SevenNet-0 (machine-learned potential) predicts that Ag₇Sn in Fm3̄m (+0.5% biaxial strain parallel to (111)) has an E_strained − E_unstrained of 0.232 meV/atom and a mean in-plane stress σ∥ (positive = tensile) of 0.394 GPa.

HSEsol predicts that BiIn₂Sb in P4mm has a calculated band gap of 0.00 eV.

HISS+SOC gives C₃HfNbW in P3m1 a N(E) within ~0.2 eV of EF of 0.309 states/eV per atom.

DFT (PBEsol) gives As₄BGaSb₂ in P3m1 an enthalpy of formation of 0.23 eV per atom.

DFT (PBEsol) gives BeBi₂Cs₄ in R3̄m (remark: doubtful) a mean electronic dielectric constant ε∞ of 5.619 and a long-wavelength refractive index n∞ averaged over polarisation directions of 2.370.

r2SCAN meta-GGA predicts that AgCu₂PS₄ in Pmn2₁ (-1.6% biaxial strain parallel to (001)) has a volume of 18.1 Å3/atom.

HSE06 hybrid DFT gives NZnZr₂ in C2/m a N(E) within ~0.4 eV of EF of 0.362 states/eV per atom.

OFR2 predicts that aluminum nitride in P4₂/mnm (at a pressure of 6 GPa) has a volume of 10.6 Å3/atom. As measured, AlN (P63mc) at ambient pressure has a volume of 10.43 Å³/atom (diffraction).

DFT-LDA gives AuIr₂Y₃ in P4/mmm an enthalpy of formation of -0.85 eV per atom.

MACE-MPA-0 (machine-learned potential) gives CHf₃N₃Nb in Amm2 a minimum optical phonon frequency ω_min at the Γ point (imaginary modes negative) of 70.86 1/cm.

DFT (PBEsol) gives CaS₂SeTeZn₃ in Pmm2 a K0 of 56 GPa.

DFT-LDA gives ordered CuS₀.₅Te₀.₅ in P4̄m2 (+1.6% biaxial strain parallel to (100)) a volume of 20.0 Å3/atom.